Crystal & Symmetry & System & Method & Remark & Formation energy [eV/atom] & observed \\
\hline
VTiSi4 & Amm2 & - & DFT-PBE & doubtful: it includes the strain energy of another functional's geometry & -0.4 & - \\
CsCl-type PdCa & Pm-3m & - & DFT-PBE & - & -0.7 & - \\
GaSc2YN4 & P1 & - & DFT (LDA) & - & -1.9 & - \\
OsNa4N2S & P4/mmm & - & DFT (LDA) & doubtful: it includes the strain energy of another functional's geometry & -0.6 & - \\
FePd (iron palladium) & Pm-3m & - & DFT-PBE & not the ground state & 0.1 & - \\
Hf2BaSrO6 & P4/mmm & - & DFT-PBE & - & -3.4 & - \\
IrPdGeSi & Pm & - & DFT-PBE & doubtful: it includes the strain energy of another functional's geometry & -0.5 & - \\
Ta2NbC3 & P-3m1 & - & SevenNet-0 (machine-learned potential) & - & -0.6 & - \\
nickeline (NiAs) & P63/mmc & - & PET-OMat-S (machine-learned potential) & - & -0.3 & formation enthalpy = -73.3 kJ/mol, or -0.38 eV/atom (298.15 K) \\
HfPbO2S & P4/mmm & - & DFT-PBE & - & -2.0 & - \\
TiRuO4 & P-421m & - & SevenNet-0 (machine-learned potential) & - & -2.0 & - \\
w-boron nitride & - & - & DFT-PBE & - & -1.4 & formation enthalpy = -263.2 kJ/mol (powder, 298.15 K, fluorine bomb calorimetry) \\
MoWN2 & Cm & - & PET-MAD-S 1.6 (machine-learned potential) & - & -0.4 & - \\
ScGa2N3 & P3m1 & - & DFT-PBEsol & doubtful: it includes the strain energy of another functional's geometry & -0.9 & - \\
Ba2TiRuO6 & Fm-3m & started as Fm-3m & DFT-PBEsol & doubtful: it includes the strain energy of another functional's geometry & -2.6 & - \\
Mo2WNbSe8 & P3m1 & - & DFT-PBEsol & doubtful: it includes the strain energy of another functional's geometry & -0.7 & - \\
Cr3FeAs4 & P2/m & - & revPBE & doubtful: it includes the strain energy of another functional's geometry & -0.1 & - \\
SnMn3P & R-3m & - & DFT (LDA) & doubtful: it includes the strain energy of another functional's geometry & 0.3 & - \\
Ti2HfSiO8 & Pm & - & vdW-DF2 & - & -3.3 & - \\
ZrTiSe4 & P-3m1 & - & PET-MAD-S 1.6 (machine-learned potential) & doubtful: it includes the strain energy of another functional's geometry & -1.4 & - \\
Pb7Sn & P3m1 & - & revPBE & doubtful: it includes the strain energy of another functional's geometry & 0.2 & - \\
Sn5Si9 & R3m & - & PET-OMAD-S (machine-learned potential) & - & 0.2 & - \\
SnGeBi4Te8 & C2/m & - & rev-vdW-DF2 & - & -0.2 & - \\
Fe3Lu2Si5 & Ibam & - & DFT-PBE & - & -0.7 & - \\
Ga2MnLa & P4/mmm & - & MACE-MPA-0 (machine-learned potential) & - & -0.3 & - \\
Fe2ZnSe4 & Fd-3m & - & WC & not the ground state; doubtful: it includes the strain energy of another functional's geometry & -0.2 & - \\
ZrHf9 & P-6m2 & - & PET-MAD-S 1.6 (machine-learned potential) & - & 0.0 & - \\
WHfO4 & P4/mmm & - & DFT-PBE & doubtful: it includes the strain energy of another functional's geometry & -2.4 & - \\
NiCo2Fe & C2/m & - & DFT-PBEsol & - & 0.1 & - \\
CuGe2Pb3O6 & P4mm & - & rev-vdW-DF2 & - & -1.1 & - \\
In4SSeTe4 & C2/m & - & PBE+D3(BJ) & - & -0.3 & - \\
Ga2SeS & P-6m2 & - & DFT (LDA) & doubtful: it includes the strain energy of another functional's geometry & -0.6 & - \\